Crystal & Symmetry & System & Theory & Remark & Result & observed \\
\hline
ordered HfZr0.5Ti0.5N & Amm2, no. 38 & - & PBEsol & - & frequency of the lowest Γ-point optical mode (negative values denote imaginary frequencies) 43.32 1/cm; EPC constant λ 0.368; electron mean free path λ (300 K) 5.761 nm & - \\
pyrite-type SnO2 & Pa-3 & +0.75% shear strain between [110] and [001] & r2SCAN & without LO-TO splitting & highest optical phonon frequency at Γ 657 1/cm & unstrained SnO2 (rutile (cassiterite), P42/mnm): highest zone-centre phonon 773 cm⁻¹ (Raman) \\
Ta2Co & I4/mcm & - & r2SCAN & without LO-TO splitting & highest optical phonon frequency at Γ 328 1/cm & - \\
InGa2Al3As4Sb2 & Cm & - & HISS & - & mean atomic volume 25 Å3/atom & - \\